We ran DFT-PBE on ordered Ca0.5Sr0.5SnO3 (Fm-3m) (remark: without LO-TO splitting) and found that its highest phonon wavenumber at q = 0 (without LO–TO splitting) is 801 cm^-1.

When Sn3ZrPtS7 (tin zirconium platinum sulfide) (I4mm) is calculated with MACE-MPA-0 (machine-learned potential) (remark: without LO-TO splitting), the highest phonon wavenumber at q = 0 (without LO–TO splitting) is 364 cm^-1.

We ran DFT-PBEsol on Th5Sn3 (P63/mcm) (remark: without LO-TO splitting) and found that its highest phonon wavenumber at q = 0 (without LO–TO splitting) is 157 cm^-1.

When GaN (gallium nitride) ((11-20) biaxial strain, ε = +3%) is calculated with PBE+D3 (remark: without LO-TO splitting), the highest phonon wavenumber at q = 0 (without LO–TO splitting) is 619 cm^-1. In experiments on unstrained GaN (P63mc), the highest zone-centre phonon is 692 cm⁻¹ (300 K, inelastic x-ray scattering).

We ran PET-MAD-S 1.6 (machine-learned potential) on MgCd3S2Se2 (P3m1) (on the lattice of MgZn3S2Se2) (remark: without LO-TO splitting) and found that its highest phonon wavenumber at q = 0 (without LO–TO splitting) is 446 cm^-1.

We ran DFT-r2SCAN on zinc-blende GaAs (F-43m) (remark: without LO-TO splitting) and found that its highest phonon wavenumber at q = 0 (without LO–TO splitting) is 265 cm^-1. Experimentally, it has a highest zone-centre phonon of 267.5 cm⁻¹ (zone-centre TO phonon).

When CdZnSeTe (P3m1) is calculated with Stillinger-Weber (force field) (remark: without LO-TO splitting), the highest phonon wavenumber at q = 0 (without LO–TO splitting) is 301 cm^-1.

When HfWN2 (hafnium tungsten nitride) (P-6m2) is calculated with PET-OMAD-S (machine-learned potential) (remark: without LO-TO splitting), the highest phonon wavenumber at q = 0 (without LO–TO splitting) is 583 cm^-1.